Mg2Sn3O8 [P63mc] by r2SCAN+U → volume 12.1 Å³ per atom
Al₁₂CaO₁₉ [P6₃mc] by r²SCAN → volume 9.2 Å³ per atom
SnTi₂CaO₆ [Pmc2₁] by r2SCAN+rVV10 → volume 11.8 Å³ per atom
MoRbBr₃Cl₃ [Cm] by r2SCAN+U+rVV10 → volume 31.7 Å³ per atom
SrZrN2 [P4/nmm] by r2SCAN+rVV10 → volume 16.9 Å³ per atom
CoRu8 [I4/mmm] by r²SCAN → volume 13.3 Å³ per atom
Sc3Hf5N8 [R-3m] by r²SCAN → volume 11.5 Å³ per atom
L12 Ni₃Mn by r²SCAN → volume 11.2 Å³ per atom [observed: volume = 11.60 Å³/atom (diffraction)]
pyrite-type MgSe₂ [Pa3̄] by r2SCAN+rVV10 → volume 22.3 Å³ per atom
La3In5O12 [Ia-3d] by HSE → volume 14.9 Å³ per atom
CdZn4Se4S [I-4] by HSE → volume 23.5 Å³ per atom
W₂Ba₅N₇ [P1̄] by r²SCAN → volume 20.6 Å³ per atom
Sn₂Te [Cmcm] by optB86b-vdW → volume 36.3 Å³ per atom
Zn₂SiO₄ phase IV by r2SCANh → volume 11.4 Å³ per atom [observed: Zn2SiO4 (R-3): volume = 12.42 Å³/atom (diffraction)]
InSbP₄O₁₄ [Pna2₁] by r²SCAN → volume 12.8 Å³ per atom
Rb2NaCrCl6 [Fm-3m] by HSE → volume 26.7 Å³ per atom
Bi₂Sb₂Te₃Se₃ [R3m] by r2SCAN+rVV10 → volume 31.0 Å³ per atom
IrB3 [P63/mmc] by r²SCAN → volume 8.5 Å³ per atom
IrNa₄O₄ [I4/m] by r²SCAN → volume 13.2 Å³ per atom
Hf3Co8Cu [R3m] by r²SCAN → volume 13.1 Å³ per atom
alpha-SrSiO₃ by r2SCANh → volume 14.8 Å³ per atom [observed: volume = 14.92 Å³/atom (293 K, diffraction)]
AlCoFe₆ [P4/mmm] by r²SCAN → volume 11.8 Å³ per atom
Al₄SiO₈ [C2/m] by r²SCAN → volume 9.5 Å³ per atom
MnLaSbO₆ [P312] by r²SCAN → volume 13.2 Å³ per atom